Calculated properties

| Crystal | Symmetry | Case | Theory | Calculated band gap [eV] | observed |
|---|---|---|---|---|---|
| Y2SnMoO8 | I-4 | - | r²SCAN | 2.92 | - |
| Rb2InAlS4 | P2/m | - | HSE | 2.73 | - |
| 4H-SnS2 | - | +1.5% shear strain between [1-100] and [11-20] | HISS+SOC | 2.54 | unstrained SnS2 (4-layer polytype, P63mc): band gap = 2.22 eV (optical absorption) |
| Re9CN2 | P-62m | - | HSE | 0.00 | - |